Compound; Space group; System; Functional; Remark; Result; measured
ordered AgTa0.5Nb0.5O3; R3; +2.4% (11-20) biaxial strain, out-of-plane dimension fixed; r²SCAN; doubtful; me* 0.78 mₑ; -
GaNbS2Se2; -; sheet; r²SCAN; doubtful; ionization potential (IP) 5.7 eV; -
BaCaHf2O6; P4/mmm; at 3 GPa; PBE; -; me* 0.49 mₑ; -
ordered LiTa0.5Nb0.5O3; R3; pressure: 10 GPa; rev-vdW-DF2; doubtful; me* 3.40 mₑ; -
vacancy-ordered double perovskite Cs2PtI6; -; +1.6% (111) biaxial strain; LDA; -; V/N 37 Å³/atom; unstrained Cs2PtI6 (Fm-3m): volume = 38.59 Å³/atom (diffraction)
HfTaTi2O8; Pmmm; -; CHGNet 0.3.0 (machine-learned potential); -; V/N 12 Å³/atom; -
LiFeBO3; Cc; -; PBE+U; -; V/N 10 Å³/atom; LiFeBO3 (P21/c): volume = 9.70 Å³/atom (293 K, diffraction)
CuPt-ordered InAlP2; R3m; -; rev-vdW-DF2; -; V/N 23 Å³/atom; -
Pb2SnSe3; P-3m1; -; r²SCAN; -; "single-crystal elastic constant C33 77.01 GPa; single-crystal elastic constant C44 45.33 GPa; ν (Hill average) 0.254; longitudinal wave velocity of the polycrystalline aggregate 3.523 km s⁻¹; transverse sound velocity vt of the polycrystalline aggregate 2.023 km s⁻¹; Debye temperature (elastic) 218.3 K"; -
LiH2N; P-421m; -; PBE+D3(BJ); -; calculated direct band gap 3.959 eV; -
BaEuHf2O6; P4/mmm; with the lattice vectors of BaEuTi2O6; PBEsol; -; largest local magnetic moment (spin contribution) 6.631 Bohr magnetons; -
LiFeS2O8; C2/m; -; PBEsol; -; longest S–X distance (X = first-shell neighbor) 1.501 Å; -
ScB3N4; Pmm2; -; rev-vdW-DF2; -; formation enthalpy -0.5 eV per atom; -
fcc Ir; Fm-3m; -; LDA; -; V/N 14 Å³/atom; volume = 14.15 Å³/atom (diffraction)
TiWO5; I4mm; -; CHGNet 0.3.0 (machine-learned potential); -; V/N 18 Å³/atom; -
HfTa3Cr2C6; C2; spin polarization neglected; PBEsol; -; calculated band gap Eg 0.0 eV; -
Sr3Cd; Fm-3m; -; PW91; -; V/N 39 Å³/atom; -
Sr2ZrSnO6; I4/m; with the lattice vectors of Sr2TiSnO6; PBE; -; "average nearest-neighbor distance ⟨dNN⟩ 2.133 Å; avg. NN distance at the Zr site (6 neighbors) 2.052 Å"; -
PbSi5; P3m1; -; SevenNet-0 (machine-learned potential); doubtful: it relaxed to a cell whose proportions differ from the given one's by over 8%; V/N 24 Å³/atom; -
Fe3Rh3AsP2; Pm; under uniaxial strain of +2.25% in the [010] direction, other dimensions fixed; MACE-MPA-0 (machine-learned potential); -; "energy difference ΔE with respect to the unstrained lattice 4.774 meV/atom; uniaxial normal stress (compression negative) 5.128 GPa"; -
LaYAl2O6; R32; -; SevenNet-l3i5 (machine-learned potential); -; V/N 11 Å³/atom; -
MgZn2O3; P3m1; P3m1-ordered, unlike-pair fraction 17%; HSE06; -; calculated band gap Eg 2.8 eV; MgZn2O3 (alloy, P63mc): band gap = 3.99 eV (film, optical transmission)
In2TeS; Fmmm; -; PET-MAD-S 1.6 (machine-learned potential); without LO-TO splitting; highest optical phonon frequency at Γ 309 1/cm; -
NbMoCo6; P-6m2; pressure: 2.5 GPa; MACE-MPA-0 (machine-learned potential); -; V/N 12 Å³/atom; -